We ran PET-OMAD-S (machine-learned potential) on La2Zn2Al4SiGe (Amm2) and found that its polycrystalline shear wave velocity is 2.295 km s⁻¹ and its Debye temperature from elastic constants is 287.0 K. When La3KCs2Te5Se (P1) is calculated with PBEsol, the incompressibility is 27 GPa. We ran HSE06 on MgCa2Se3 (Immm) and found that its calculated VBM–CBM gap is 3.25 eV. We ran r²SCAN on BiLuO2S (P3m1) (remark: without LO-TO splitting) and found that its highest phonon wavenumber at q = 0 (without LO–TO splitting) is 459 cm^-1. When GaIrCaSi (R3m) is calculated with LDA (remark: doubtful: it includes the strain energy of another functional's geometry), the ΔEf is -0.64 eV per atom. When CuBa2TeO6 (I4/mmm) is calculated with PBEsol, the volume is 13.3 Å3/atom. In the lab, CuBa2TeO6 (I4/m) shows a volume of 13.50 Å³/atom (diffraction). We ran PET-OMat-S (machine-learned potential) on InAu2SnSb2 (P-4m2) (remark: doubtful: the cell is unstable against strain in DFT) and found that its elastic tensor component C44 is 5.24 GPa, its ν_VRH is 0.440, its aggregate compressional wave velocity VP is 2.902 km s⁻¹, its polycrystalline shear wave velocity is 0.947 km s⁻¹ and its Debye temperature from elastic constants is 107.9 K. We ran PET-OMat-S (machine-learned potential) on RhNiF6 (R-3) (+1.2% equibiaxial strain in (0001)) and found that its volume is 12.8 Å3/atom. We ran r²SCAN on TiPtHg (P4/nmm) and found that its volume is 17.8 Å3/atom. When Al4InP5 (I-4m2) is calculated with DD-r2SCANH, the calculated VBM–CBM gap is 2.49 eV. We ran r²SCAN on SnTi2 (Cmmm) and found that its lowest ω_opt(Γ) (< 0 if imaginary) is 106.9 cm^-1. We ran HSE06+D3 on H3OBr (R3m) (remark: doubtful: two programs disagree under rVV10) and found that its lattice constant c is 9.362 angstrom. We ran WC on Y2SiS (I41/amd) and found that its mean density of states in a window of roughly ±0.2 eV centred on EF is 0.226 states/eV per atom. When L21 InPd2Ti is calculated with LDA (remark: without LO-TO splitting), the highest phonon wavenumber at q = 0 (without LO–TO splitting) is 191 cm^-1. We ran PBEsol on SnPtLaLi (F-43m) and found that its lowest ω_opt(Γ) (< 0 if imaginary) is 87.02 cm^-1 and its Δn (ne − no) is 0.000. When Rb6Fr2Te3Se (Fmm2) is calculated with r²SCAN, the average bond length from Se to its 8 closest atoms is 3.619 angstrom. We ran SevenNet-0 (machine-learned potential) on stannite-type ZnCu2GeTe4 and found that its volume is 28.1 Å3/atom. When Zn3CdTe4 (R3m) (uniaxial [11-20] strain of +4.5%, laterally clamped) is calculated with PBE0, the calculated VBM–CBM gap is 2.32 eV. When SnCaK2S4 (P2/m) is calculated with HSE06, the mass density is 3.004 g cm⁻³, the average distance from each atom to its closest neighbor is 2.759 angstrom, the a is 6.939 angstrom, the unit cell dimension b is 3.983 angstrom, the lattice constant c is 7.649 angstrom and the angle β between the conventional lattice vectors a and c is 107.2 degrees. When In4Ni4Bi3Sb (P-43m) is calculated with r²SCAN, the ΔEf is -0.06 eV per atom. We ran PBEsol on GaPt4Ge (P4/mmm) and found that its intrinsic resistivity at 300 K is 3.5 uOhm cm. When PbAg2Cl4 (C2/m) is calculated with HSE06, the calculated VBM–CBM gap is 3.93 eV. When Sn4GeTe5 (I4) is calculated with SevenNet-l3i5 (machine-learned potential), the volume is 32.2 Å3/atom. We ran HSE06 on Ba2LaZrO6 (C2/m) (at 4 GPa) and found that its volume is 16.2 Å3/atom. When stannite-type CdCu2GeTe4 (uniaxial [001] strain of +1.6%, laterally clamped) is calculated with HSE06, the calculated VBM–CBM gap is 0.69 eV. When Hg2Cd2SeS2Te (Pm) is calculated with PBEsol, the volume is 28.0 Å3/atom. We ran PBEsol on PdInAu2Sb2 (R3m) and found that its ΔEf is -0.08 eV per atom. When In2GaP2Sb (P3m1) is calculated with HSE06, the calculated VBM–CBM gap is 0.00 eV. When Zr2S (P63/mmc) (uniaxial [0001] strain of +1.5%, laterally clamped) is calculated with LDA, the mean density of states in a window of roughly ±0.2 eV centred on EF is 0.470 states/eV per atom, the E(ε) − E(0) is 3.962 meV atom⁻¹ and the uniaxial tensile stress (negative in compression) is 4.034 GPa. We ran PBEsol+U on Zn4CdO2Te3 (R3m) and found that its mean density of states in a window of roughly ±0.2 eV centred on EF is 0.118 states/eV per atom. We ran PBEsol on Al3In2Sc2N7 (R3m) and found that its orientationally averaged effective hole mass (harmonic average) is 0.620 mₑ, its Voigt–Reuss–Hill shear modulus is 139.7 GPa, its modulus of elasticity (Hill average) is 345.4 GPa, its elastic tensor component C11 is 420.6 GPa and its elastic tensor component C12 is 134.6 GPa. When AlCd2PO2 (Cmc21) is calculated with PBEsol, the ΔEf is -1.13 eV per atom.